At the GFN1-xTB (tight binding) level, CuAu-ordered Ga2PAs (#115) (remark: without LO-TO splitting) shows an ω_max(Γ) of 294 cm^-1.

According to r2SCAN+D3(BJ), InAl3Sb2As2 (#38) has a softest optical mode frequency at q = 0 (negative if unstable) of 42.10 cm^-1.

According to r2SCAN, KBaTiNbO6 (#216) (remark: doubtful) has a hole effective mass (harmonic mean over directions) of 1.364 m0.

At the PBE+D3(BJ) level, GeSi5C5Sn (#6) shows a density of states N(E) averaged over approximately EF ± 0.4 eV of 0.108 states/eV per atom.

At the MACE-MPA-0 (machine-learned potential) level, anti-K2NiF4-type Ba4As2O shows a cell volume per atom of 33.7 Å3/atom.

According to MACE-MPA-0 (machine-learned potential), PtCoSi4 (#166) has a bulk modulus K of 164 GPa.

According to SevenNet-l3i5+D3(BJ) (machine-learned potential), 2H-SiC (P63mc) (started as wurtzite) has a cell volume per atom of 10.3 Å3/atom. Experimentally, it has a volume of 10.34 Å³/atom (diffraction).

According to PET-OMAD-S+D3(BJ) (machine-learned potential), KMgLaMoO6 (#216) (remark: without LO-TO splitting) has an ω_max(Γ) of 841 cm^-1.